DFT results

At the r2SCAN+U+rVV10 level, KV2I6 (space group No. 12) shows a density of 4.37 g/cm³ and an energy above competing phases of 44 meV/atom.
At the DFT (r2SCAN) level, the RbBe(BF4)F2 (100) surface (space group No. 6) (alternative slab cut) shows a surface energy of 0.3 J/m2.
At the DFT (r2SCAN) level, Fe2Rh3Si (space group No. 10) shows a density of 9.58 g/cm³, an energy above competing phases of 10 meV/atom, a cohesive energy of 5.53 eV/atom and a states at Fermi level of 0.33 per eV per atom.
At the r2SCAN+U+rVV10 level, LiNi3O6 (space group No. 12) (remark: the magnetic order is undecided) shows a net moment of 0.0 μB/atom.
According to DFT (r2SCAN), Ni3Pd2Cu3 (space group No. 99) has a net moment of 0.0 μB/atom.
According to derived from diffusion Monte Carlo on cohesion (with LDA's fixed nodes) and from the RPA on formation and cohesion (on r2SCAN's orbitals), MgB2C2 (space group Pnnm) has a shortfall of the RPA's cohesive energy of 0.35 eV per atom.
According to r2SCAN+rVV10, La2CoTiS5 (space group No. 62) has a volume of 20 Å³/atom.
According to PBEsol+DMFT at 600 K, Zn2CrO4 (space group No. 227) (double counting: following, kelvin: 600) has a magnetic ions' share of the states at the poorer edge of that gap of 66 %.
According to DFT (r2SCAN), the Rb2AuBi (100) surface (space group No. 63) has a surface energy of 0.2 J/m2.
According to r2SCAN+U, CoPdO4 (space group No. 13) has a density of 6.74 g/cm³ and a states at Fermi level of 0.453 per eV per atom.
At the r2SCAN+rVV10 level, the Zn2GaAlSb2Se2 (100) surface (space group No. 4) shows a surface energy of 0.4 J/m2.
At the DFT (r2SCAN) level, Lu3Be2Si3 (space group No. 63) shows a bulk modulus of 98 GPa.
At the hybrid DFT (HSE06) level, Y2(CN2)3 (yttrium carbodiimide) (space group No. 167) shows a calculated least direct gap of 5.31 eV.
According to DFT (r2SCAN), the wurtzite silver bromide (10-12) surface (space group No. 186) has a surface energy of 0.1 J/m2.
At the DFT (r2SCAN) level, In7Ge3 (space group No. 164) shows a volume of 26 Å³/atom.
In experiments on PbF2 (Fm-3m), the band gap is 5.84 eV (298 K, reflectance). According to G0W0 with spin-orbit coupling, PbF2 (lead fluoride) (space group No. 141) has a calculated band gap of 6.2 eV.
At the r2SCAN+rVV10 level, Y2Cu2MgS5 (space group No. 14) shows a volume of 19 Å³/atom.
At the DFT (r2SCAN) level, NbRuIn2Sn3 (space group No. 64) shows a density of 8.31 g/cm³, an energy above competing phases of 147 meV/atom, a cohesive energy of 3.93 eV/atom and a states at Fermi level of 0.49 per eV per atom.
At the DFT (r2SCAN) level, TiSi (titanium monosilicide) (space group No. 62) (spin polarization neglected) shows a calculated band gap of 0.0 eV.
At the r2SCAN+rVV10 level, ZrMoO5 (space group P21/c) shows a volume of 13 Å³/atom.
According to r2SCAN+U, Fe2VO5 (space group No. 15) has a calculated least direct gap of 1.12 eV.
According to the RPA on the volume (on r2SCAN's orbitals), MgCO3·5H2O (space group No. 1) has a volume by the RPA of 8.58 Å³ per atom.
According to r2SCAN+rVV10, MgSO3·5H2O (space group P1) has a calculated band gap of 5.4 eV.
At the r2SCAN+rVV10 level, Ga2GeS (space group I-42d) shows a net moment of 0.0 μB/atom.
According to r2SCAN+U+rVV10, CuFeGaRhO5 (space group No. 156) has a volume of 11 Å³/atom.
According to r2SCAN+rVV10, the (021) surface of In2Se2S (space group Cc) has a surface energy of 0.6 J/m2.
According to DFT (r2SCAN), the double perovskite Ca2ScSbO6 (10-1) surface has a surface energy of 1.5 J/m2.
According to r2SCAN+rVV10, Li3PbTe (space group No. 166) has a calculated least direct gap of 0.16 eV.
According to DFT (r2SCAN), La2MoO6 (space group No. 2) has a shear modulus of 48 GPa and a Young's modulus of 125 GPa.
At the DFT (r2SCAN) level, a (10-10) slab of AgF3 (silver trifluoride) (space group No. 178) shows a surface energy of 0.2 J/m2.
According to r2SCAN+rVV10, Ba5Ti4Ge(BO3)10 (space group No. 167) has a shear modulus of 42 GPa and a Young's modulus of 111 GPa.
According to r2SCAN+DMFT at 600 K with a fixed double counting, MnTaTe2 (space group P3m1) (double counting: fixed, bands: r2scan, kelvin: 600) has a magnetic ions' share of the states at the poorer edge of the gap by DMFT, taken as 0 if there is no gap or a wide band sets it of 0.00 %.